DFT results

tetragonal ordered K1.6Na0.4S (I4/m) / DFT-r2SCAN / V/N 31.6 A^3/atom
tetragonal EuAl2H8 (I4/m) / DFT-r2SCAN / total magnetic moment per atom 0.64 μB per atom
orthorhombic LuB2C (Pbam) / DFT-PBE / heat of formation -0.53 eV/atom
orthorhombic K2MnS2 (Ibam) / r2SCAN+rVV10 / current spin polarization P (maximized over direction) 0.0 % / maximum altermagnetic spin splitting 0.00 eV / avg. altermagnetic splitting ΔE_avg 0.000 eV
cubic FeCoIrAl (F-43m) / DFT-r2SCAN / heat of formation -0.56 eV/atom
Mg2Si (P6222) / DFT-PBE / V/N 19.7 A^3/atom [experimental value: Mg2Si (Fm-3m): volume 21.34 Å³/atom (diffraction)]
orthorhombic LuBiF6 (Cmme) / DFT-r2SCAN / total magnetic moment per atom 0.00 μB per atom
tetragonal Rb3YCl6 (P4_2/m) / r2SCAN+rVV10 / calculated min. direct gap 5.63 eV
AsHF6 (Cm) / r2SCAN+D4 / V/N 12.2 A^3/atom
AgTe3I (Pmna) / r2SCAN+rVV10 / V/N 34.1 A^3/atom [experimental value: volume 33.55 Å³/atom (diffraction)]
monoclinic K2MgCdBr6 (P2_1/m) / G0W0 with the Bethe-Salpeter equation (from r2SCAN) (remark: estimated for the indirect exciton, with the direct one at 4.94 eV) / calculated E_g^opt (G0W0+BSE) 4.70 eV
Sr2CO4 (Pnma) / G0W0 from r2SCAN / smallest direct quasiparticle gap from G0W0 on top of r2SCAN 8.41 eV / E_g,dir − E_g (G0W0 on r2SCAN) 0.00 eV
orthorhombic SrV2O6 (Cmc2_1), no spin / r2SCAN+rVV10 / heat of formation -2.83 eV/atom
hexagonal Na3Sn3BiSb2 (P6_3mc) / DFT-r2SCAN / mass per unit volume 5.00 g/cc / E_hull (compound itself excluded from the hull) 11 meV atom⁻¹ / cohesive energy E_c 2.55 eV/atom / total DOS at the Fermi energy 0.04 per eV per atom
tetragonal MnFeIrO6 (P4_2nm) / DFT-r2SCAN / highest magnetic moment on any atom 3.67 μ_B / saturation magnetization 0.78 T / magnitude of the spin polarisation P at the Fermi energy 100 % / magnetic energy difference ΔE = E_other − E_FM (lowest-energy other order) 9.9 meV per magnetic atom
rhombohedral NaSn2As2 (R-3m) / DFT-PBE / mass per unit volume 5.08 g/cc / E_hull (compound itself excluded from the hull) -12 meV atom⁻¹ / cohesive energy E_c 2.93 eV/atom / total DOS at the Fermi energy 0.34 per eV per atom
monoclinic P2S8 (C2/c) / r2SCAN+D4 / mass per unit volume 2.12 g/cc / E_hull (compound itself excluded from the hull) 89 meV atom⁻¹
monoclinic Na2FeO3 (C2) / r2SCAN+U / total magnetic moment per atom 0.00 μB per atom
triclinic P2S2Br4 (P1) / r2SCAN+D4 / mass per unit volume 2.89 g/cc / E_hull (compound itself excluded from the hull) 13 meV atom⁻¹
monoclinic Ga2SO2(SO4)2F2 (Cm) / r2SCAN+rVV10 / mass per unit volume 3.10 g/cc / E_hull (compound itself excluded from the hull) 50 meV atom⁻¹ / cohesive energy E_c 4.40 eV/atom
Li2BaZnAs2 (C2/m) / DFT-PBE / heat of formation -0.80 eV/atom
monoclinic LiMoAs2O7 (C2) / DFT-r2SCAN / V/N 12.4 A^3/atom
rhombohedral Hf3GeO7 (R3m) / DFT-HSE06 / heat of formation -3.05 eV/atom
monoclinic RbLi3TiS4 (P2) / r2SCANh / calculated min. direct gap 3.50 eV / mass per unit volume 2.01 g/cc / E_hull (compound itself excluded from the hull) 30 meV atom⁻¹